SCAN+rVV10 run on Hf₂La₂O₇ (space group C2/m, No. 12) finished: calculated band gap = 4.46 eV [expt.: Hf2La2O7 (amorphous): optical gap = 5.43 eV (film, indirect, annealed at 850 C, transmittance Tauc plot)]
PBEsol run on PtZn₈ (space group I4/mmm, No. 139), +1% (001) biaxial strain (remark: doubtful) finished: energy relative to the unstrained cell = 0.683 meV/atom
BEEF-vdW run on Hf3PtS4Te4 (space group R3m), on the lattice of Re3PtS4Te4 finished: density of states within about 0.4 eV of the Fermi level = 0.244 states/eV per atom
LDA run on In₂Mg₃Pd₄ (space group P3̄m1, No. 164) (remark: doubtful: it includes the strain energy of another functional's geometry) finished: formation energy = -0.63 eV per atom
r2SCAN+D3(BJ) run on AsAuCs₂ (space group Cmcm, No. 63), same cell size and shape as Cs₂AuSb finished: calculated band gap = 1.05 eV
PBEsol run on Al₃Pd₂U (space group P6/mmm, No. 191) (remark: not the ground state) finished: lattice constant a = 5.315 Å, lattice constant c = 4.185 Å, density = 8.626 g/cm³, mean distance to the nearest neighbour = 2.674 Å [expt.: a = 5.365, c = 4.184 Å]
r2SCAN+D3(BJ) run on C₂H₄S₂ (space group Pna2₁, No. 33), shear strain of +1.5% between the [010] and [100] directions (remark: doubtful: the cell may not be fully relaxed) finished: energy relative to the unstrained cell = -0.001 meV/atom
r2SCAN0 run on ilmenite-type ZnSnO3 (space group R-3), -3% uniaxial strain along [0001], other dimensions held finished: calculated band gap = 4.63 eV [expt.: unstrained ZnSnO3 (R-3): optical gap = 3.7 eV (at an unstated temperature, by optical absorption)]
HSE06 run on F₈LuSrY (space group C2/m, No. 12) finished: volume = 13.2 Å³ per atom
r2SCAN+D3(BJ) run on C₁₈H₁₅IF₃NO (space group P1, No. 1) finished: calculated smallest direct gap = 3.654 eV
PET-MAD-S 1.6 (machine-learned potential) run on H₆PbSr (space group R3̄, No. 148) finished: elastic constant C44 = 1.77 GPa, Poisson's ratio (Hill average) = 0.358, longitudinal speed of sound in a polycrystal = 3.013 km/s, transverse speed of sound in a polycrystal = 1.416 km/s, elastic Debye temperature = 206.8 K
LDA run on C32H34N2O2S2 (space group P-1), at 3 GPa (remark: doubtful) finished: hole mass (harmonic mean over directions) = 4.653 m_e